First-principles data

InMnGaF6 in P312 by GGA-PBEsol => largest on-site spin moment 4.352 μ_B
tetragonal Np₂Se₅ in P4₂/nmc, tetragonal, (001) face, 15.5 Å thick film by GGA-PBEsol (remark: doubtful: the k-mesh, or the interpolation on it, may be too coarse) => largest on-site spin moment 3.343 μ_B
wurtzite-derived manganese germanium nitride by GGA-PBEsol => largest on-site spin moment 3.656 μ_B; vs measured: ordered moment 3.5 μB (for Mn, 298 K)
orthorhombic barium vanadium sulfide, (010) face, 5.7 Å thick film by HSEsol => largest on-site spin moment 1.175 μ_B
rhombohedral ordered Ca₂NCl₀.₅I₀.₅ in R3̄m, rhombohedral, C on the N site (C(N)), 1/8 substitution by r²SCAN (remark: doubtful) => largest on-site spin moment 0.669 μ_B
hexagonal Zr₃CoAl₃Sn₂ in P6̄2m, hexagonal, (101̄0) face, 6.0 Å thick film by r²SCAN => largest on-site spin moment 0.000 μ_B
cubic molybdenum dioxide (MoO₂) in Fm3̄m, cubic by r²SCAN => largest on-site spin moment 1.458 μ_B
monoclinic copper tungstate (CuWO₄) in P2₁/c, monoclinic, (001) face, 7.9 Å thick film by HSE (remark: not the ground state) => largest on-site spin moment 0.773 μ_B
cubic VPd₃ in Pm3̄m, cubic by r²SCAN (remark: not the ground state) => largest on-site spin moment 1.851 μ_B
hexagonal rubidium nickel tribromide (RbNiBr₃) in P6₃/mmc, hexagonal by WC (remark: not the ground state) => largest on-site spin moment 1.372 μ_B
HfVSnS6 in Cm, sheet, 1 layer by r2SCAN+rVV10 => largest on-site spin moment 1.105 μ_B
o-LuFeO₃ by r²SCAN => largest on-site spin moment 4.067 μ_B; vs measured: LuFeO3 (P63cm): ordered moment 2.84 μB (for Fe, 6 K, neutron diffraction)
hexagonal MgGdAg in P6̄2m, hexagonal, (101̄0) face, 13.2 Å thick film by HSE (remark: not the ground state; doubtful: the result may have an error that comes from the set-up or the analysis) => largest on-site spin moment 7.511 μ_B
orthorhombic iron(II) fluoride (FeF₂) in Pbcn, orthorhombic, (010) face, 11.5 Å thick film by BEEF-vdW (remark: not the ground state) => largest on-site spin moment 3.688 μ_B
Mn3WO6 in R3 by TASK => largest on-site spin moment 4.557 μ_B; vs measured: ordered moment 4.4 μB (Ni3TeO6-type, for Mn, 5 K, neutron powder diffraction)
rhombohedral Rb₃WO₃F₃ in R3, rhombohedral, H on the O site (H(O)), 1/9 substitution by r²SCAN (remark: doubtful: two programs disagree under PBEsol) => largest on-site spin moment 0.397 μ_B
2H ε-gallium selenide, Ir on the Se site (Ir(Se)) (site 2 of 2), 25% Ir doping by DD-PBE0 (remark: doubtful) => largest on-site spin moment 0.758 μ_B
rhombohedral AuCrTe₂ in R3̄m, rhombohedral, (112̄0) face, 9.9 Å thick film by HSE => largest on-site spin moment 3.685 μ_B
YAB (YAl3B4O12) in R32, Ge substituting for B (site 1 of 2), 1 in 8 by DD-RSH-CAM (remark: doubtful: differences from other cells or methods may come from unequal k-meshes, smearings or other settings) => largest on-site spin moment 0.388 μ_B
monoclinic Ca₂MnSbO₆ in C2/m, monoclinic by r²SCAN (remark: not the ground state) => largest on-site spin moment 3.434 μ_B
Zr₃O₂, slab cut parallel to the (101̄1) plane, around 12 angstroms thick, outermost zirconium swapped out for titanium by HSE03 => largest on-site spin moment 0.642 μ_B
K2Pd2CoS4 in Fmmm by HISS => largest on-site spin moment 1.061 μ_B
tetragonal MgV₂O₄ in I4₁/amd, tetragonal by HSE => largest on-site spin moment 1.804 μ_B; vs measured: ordered moment 0.7 μB (for V, neutron diffraction)
monoclinic FeBi₂F₈ in C2/m, monoclinic by r2SCAN+rVV10 => largest on-site spin moment 3.523 μ_B